Simulation summary

Q: What does PET-OMat-S (machine-learned potential) give for wurtzite boron arsenide [P6_3mc] (ε_biax = -0.5% in the (10-10) plane)?
A: The mean lattice thermal conductivity at 300 K is 848.4 W/(m K), the lattice thermal conductivity across the c axis at 300 K is 906.2 W/(m K), the lattice thermal conductivity along the c axis at 300 K is 732.6 W/(m K) and the mean lattice thermal conductivity at 300 K with a single isotope of each element is 953.6 W/(m K).
When BAs (zincblende, F-43m) is measured, the thermal conductivity is 1000 W/(m K) (single crystal, grown by chemical vapor transport) and the thermal conductivity is 1000 W/(m K) (single crystal, grown by CVT with NH4I). When unstrained BAs (F-43m) is measured, the thermal conductivity is 2400 W/(m K) (295 K, nanosecond TDTR with no transducer).

Task: estimate the mBJ result for Pb2MgSnTe4 [R3m] (+2% biaxial strain in the (11-20) plane).
Answer: theoretical band gap 0.72 eV

Q: What does DFT (PBEsol) give for trigonal SrBi2S6 [P-31m]?
A: The volume is 27.3 Å³ per atom.

Task: estimate the N12 result for NH4At [Imm2] (-1% biaxial strain in the (001) plane).
Answer: volume 18.0 Å³ per atom

Task: estimate the WC result for orthorhombic W3Zn2CdIn6 [Fmmm].
Answer: density of states within about 0.4 eV of the Fermi level 0.302 states/eV per atom

Q: What does r2SCAN meta-GGA give for hexagonal ordered Mg0.5Zn0.5S0.5Se0.5 [P6_3mc] (under 4 GPa)?
A: The lattice constant a is 3.941 Å, the lattice constant c is 12.76 Å, the density is 3.882 g/cm³, the mean distance to the nearest neighbour is 2.352 Å, the shortest distance from S to its first shell of neighbours is 2.299 Å and the longest distance from S to its first shell of neighbours is 2.389 Å.

Q: What does GW (G0W0@PBEsol) give for hcp Al [P63/mmc] (-0.8% uniaxial strain along [0001])?
A: The mean Fermi velocity is 14.70 10⁵ m/s.

Task: estimate the r2SCAN meta-GGA result for trigonal NaRhS2 [P-3m1] (ε_[11-20] = -1%, uniaxial).
Answer: energy relative to the unstrained cell 0.734 meV/atom and uniaxial stress, positive in tension -1.330 GPa

Task: estimate the r2SCANh result for In2SnTeO8 [Cmmm].
Answer: volume 12.3 Å³ per atom

Q: What does r2SCAN meta-GGA give for cubic ScMoV4 [F-43m]?
A: The lowest optical phonon at the zone centre (negative if imaginary) is 85.54 cm⁻¹.

Task: estimate the optB88-vdW result for rocksalt chromium monocarbide.
Answer: theoretical band gap 0.00 eV

Task: estimate the DFT (PBEsol) result for monoclinic Ca2Hf3O8 [C2/m].
Answer: elastic Debye temperature 386.5 K